Crystal, Symmetry, observed, Method, Result
NiAgRu2, "P4/mmm, tetragonal", -, DFT (LDA), density of electronic states g(E) within roughly 0.2 eV on either side of the Fermi level 1.245 states/eV per atom; Fermi velocity averaged over the Fermi surface 3.271 10⁵ m/s
rocksalt HfC, -, "shear modulus = 179 GPa (ceramic, 298 K, self-bonded sintered compact), Young's modulus = 428 GPa (nanoindentation), C11 = 500 GPa (B1 NaCl, 298 K), C12 = 114 GPa (B1 NaCl, 298 K), C44 = 180 GPa", DFT-PBE, density of electronic states g(E) within roughly 0.2 eV on either side of the Fermi level 0.141 states/eV per atom; Hill shear modulus 185.1 GPa; isotropic Young's modulus in the Voigt–Reuss–Hill (VRH) scheme 442.1 GPa; single-crystal elastic constant C11 514.6 GPa; single-crystal elastic constant C12 104.2 GPa; single-crystal elastic constant C44 172.8 GPa